At the DFT-r2SCAN level, SnCuSr (P63/mmc, No. 194) shows an electrical resistivity at 300 K of 32.7 micro-ohm cm. According to mTASK, NbHfF6 (Fm-3m, No. 225) (remark: doubtful: a missing or small moment may come from starting with too little spin, or none) has a N(E) within ~0.2 eV of EF of 1.454 states/eV per atom. According to DFT-r2SCAN, V4NbHf (F-43m, No. 216) (remark: without LO-TO splitting) has a highest optical phonon frequency at Γ of 295 cm-1. At the DFT-PBEsol level, GaAlPt4Fe4 (P2/m, No. 10) shows a bulk modulus of 204 GPa. According to v2-sregTM, GeHfO3 (R3m, No. 160) has an electron effective mass of 0.63 m_0. According to SOGGA, Cu5Si (R32, No. 155) has a N(E) within ~0.2 eV of EF of 0.280 states/eV per atom. According to DFT-r2SCAN, AgCo2Hf (P4/mmm, No. 123) has a ΔEf of 0.06 eV per atom. At the DFT-HSE06 level, chalcostibite CuSbS2 (remark: doubtful: it includes the strain energy of another functional's geometry) shows a ΔEf of -0.31 eV per atom. Experimentally, it has a formation enthalpy of -126.9 kJ/mol, or -0.3288 eV/atom (powder, 298 K, EMF with a Cu+ solid electrolyte). According to MACE-MPA-0+D3(BJ) (machine-learned potential), GaSb (P42/mnm, No. 136) has a softest optical mode frequency at q = 0 (negative if unstable) of 22.50 cm-1. According to DFT-HSE06, B6C (R-3m, No. 166) (remark: without LO-TO splitting) has a highest optical phonon frequency at Γ of 1242 cm-1. According to rVV10, ScTi4Cu (P4/mmm) has a N(E) within ~0.2 eV of EF of 1.085 states/eV per atom. According to DFT-r2SCAN, La2AsTe (R-3m, No. 166) ((11-20) plane strained biaxially by -0.5%) has a mean atomic volume of 31.8 Å^3/atom.